Computed values

Task: estimate the PW91 result for NbZrSi₂ (space group Pmmm, No. 47) (remark: doubtful: it includes the strain energy of another functional's geometry).
Answer: formation energy from the elements -0.41 eV/atom

Q: What does DFT-PBEsol give for NbTiN₂ (space group I4₁/amd, No. 141) (remark: doubtful: it includes the strain energy of another functional's geometry)?
A: The formation energy from the elements is -1.78 eV/atom.

Task: estimate the DFT-PBEsol result for ZnMgGe₂O₆ (space group Cm, No. 8).
Answer: formation energy from the elements -1.93 eV/atom

Q: What does DFT-PBEsol give for CuIr (space group Cmmm, No. 65)?
A: The formation energy from the elements is 0.21 eV/atom.

Task: estimate the rev-vdW-DF2 result for ZrHfS₄ (space group P1̄, No. 2) (remark: doubtful: it relaxed to a cell whose proportions differ from the given one's by over 8%).
Answer: formation energy from the elements -1.72 eV/atom

Task: estimate the PET-OMAD-S (machine-learned potential) result for HfSnS₄ (space group Cmmm, No. 65).
Answer: formation energy from the elements -0.88 eV/atom

Q: What does DFT-r2SCAN give for Lu2Pd2Sn (space group P4/mbm)?
A: The formation energy from the elements is -0.95 eV/atom.

Task: estimate the DFT-r2SCAN result for In3PBi2 (space group P3m1).
Answer: formation energy from the elements -0.10 eV/atom

Q: What does DFT-PBEsol give for Zn₃Au (space group Pm3̄m, No. 221)?
A: The formation energy from the elements is -0.13 eV/atom.
In experiments on Zn3Au (Pm-3n), the formation enthalpy is -93.8 kJ/mol, or -0.243 eV/atom (298 K).

Q: What does DFT-PBE give for MgCdSn2O6 (space group R3)?
A: The formation energy from the elements is -1.74 eV/atom.

Task: estimate the DFT-r2SCAN result for K2LiScCl6 (space group Fm-3m).
Answer: formation energy from the elements -2.31 eV/atom

Task: estimate the DFT-PBEsol result for Al₃InP₂As₂ (space group Fmm2, No. 42).
Answer: formation energy from the elements -0.42 eV/atom

Task: estimate the PBE+D3(BJ) result for GaAl₃Sr (space group Cccm, No. 66) (remark: doubtful: it includes the strain energy of another functional's geometry).
Answer: formation energy from the elements -0.26 eV/atom

Q: What does PET-OMat-S (machine-learned potential) give for In₃YN₄ (space group Pmmm, No. 47)?
A: The formation energy from the elements is -0.26 eV/atom.

Q: What does PET-OMat-S+D3(BJ) (machine-learned potential) give for Cd₄Te₃Se (space group P4̄3m, No. 215)?
A: The formation energy from the elements is -0.39 eV/atom.

Task: estimate the MACE-MPA-0 (machine-learned potential) result for Al₃B₅Sb₈ (space group P3m1, No. 156) (remark: doubtful: it includes the strain energy of another functional's geometry).
Answer: formation energy from the elements 0.41 eV/atom

Q: What does SCAN give for Ru₃Ta (space group Pm3̄m, No. 221) (remark: doubtful: it includes the strain energy of another functional's geometry)?
A: The formation energy from the elements is -0.20 eV/atom.

Q: What does PET-OMat-S (machine-learned potential) give for Ag2AuI3 (space group P-3m1)?
A: The formation energy from the elements is -0.16 eV/atom.

Q: What does DFT-PBEsol give for cubic TaKO₃ (relaxed from P4/mbm)?
A: The formation energy from the elements is -2.72 eV/atom.
When it is measured, the formation enthalpy is -1408 kJ/mol (perovskite, powder, calorimetry).

Q: What does DFT-PBE give for L12 Ag₃Mg (space group Pm3̄m, No. 221)?
A: The formation energy from the elements is -0.17 eV/atom.

Task: estimate the DFT (LDA) result for CrNbC (space group P3m1, No. 156).
Answer: formation energy from the elements -0.26 eV/atom

Task: estimate the PBE+U result for MnZnNa₂F₇ (space group Imma, No. 74).
Answer: formation energy from the elements -2.83 eV/atom

Q: What does DFT-PBEsol give for AlGaY₂O₆ (space group Cm, No. 8)?
A: The formation energy from the elements is -2.94 eV/atom.

Task: estimate the DFT-PBE result for HfMg₂SiO₆ (space group R3, No. 146).
Answer: formation energy from the elements -2.91 eV/atom